{"compound": "braunite (Mn7SiO12)", "method": "r2SCAN+U", "bulk elastic modulus [GPa]": 183}
{"compound": "orthorhombic platinum monosilicide", "method": "SCAN", "lattice constant a [angstrom]": 5.580, "length of lattice vector b [angstrom]": 3.603, "c-axis length [angstrom]": 5.879, "expt.": "a = 5.577 Å (diffraction, on the paper's own axes)"}
{"compound": "spinel zinc thiochromite", "space_group": "Fd-3m", "method": "r2SCAN+D3", "remark": "D3 may have made this false; the highest polar mode's", "long-wavelength transverse optical (TO) phonon frequency [cm⁻¹]": 376}
{"compound": "PrH2", "space_group": "Fm-3m", "method": "B3LYP", "lattice constant a [angstrom]": 5.604, "expt.": "a = 5.518 Å (β (fluorite), 300 K)"}
{"compound": "Sm2Mn3Sb4S12", "space_group": "C2/m", "method": "PBE+U", "remark": "in its own antiferromagnetic order; 4f moments left out", "total magnetic moment per atom [μB per atom]": 0.00}
{"compound": "zinc-blende gallium(III) phosphide", "space_group": "F-43m", "method": "HSE06+D3", "effective isotropic shear modulus μ [GPa]": 59.1, "aggregate Young's modulus [GPa]": 147, "polycrystalline Poisson's ratio ν": 0.242, "elastic stiffness coefficient c11 [GPa]": 149, "elastic stiffness coefficient c12 [GPa]": 67.5, "elastic stiffness coefficient c13 [GPa]": 67.5, "expt.": "shear modulus = 56.5 GPa, Young's modulus = 142 GPa, Poisson's ratio = 0.307 (zincblende), C11 = 141.2 GPa (cubic ZnS structure), C12 = 62.53 GPa (zincblende, single crystal, 300 K, n-type, 1-8e16 cm-3)"}
{"compound": "fluorite cadmium(II) fluoride", "space_group": "Fm-3m", "method": "SCAN", "theoretical direct band gap [eV]": 4.13, "expt.": "smallest direct gap = 8.7 eV"}
{"compound": "NaClO3", "space_group": "P213", "method": "HSEsol", "bulk elastic modulus [GPa]": 28, "expt.": "bulk modulus = 25.58 GPa (cubic, 298 K, adiabatic, from single-crystal constants, ultrasonic pulse)"}
{"compound": "zinc-blende indium(III) arsenide", "space_group": "F-43m", "method": "BLYP", "lattice constant a [angstrom]": 6.315, "expt.": "a = 6.04 Å (cubic)"}
{"compound": "1T-palladium ditelluride", "method": "LDA", "ΔHf [eV per atom]": -0.38, "expt.": "formation enthalpy = -75.75 kJ/mol (298.15 K, solution calorimetry)"}
{"compound": "TiCl4 (titanic chloride)", "space_group": "P2_1/c", "method": "r²SCAN", "theoretical energy gap [eV]": 3.73}
{"compound": "calcite calcium carbonate", "space_group": "R-3c", "method": "r2SCANh", "remark": "of the electrons alone, at long wavelengths", "refractive index": 1.60, "refractive index anisotropy (Δn)": 0.161, "expt.": "refractive index = 1.58 (powder, pigment average, visible), size of the birefringence = 0.172 (chalk pigment)"}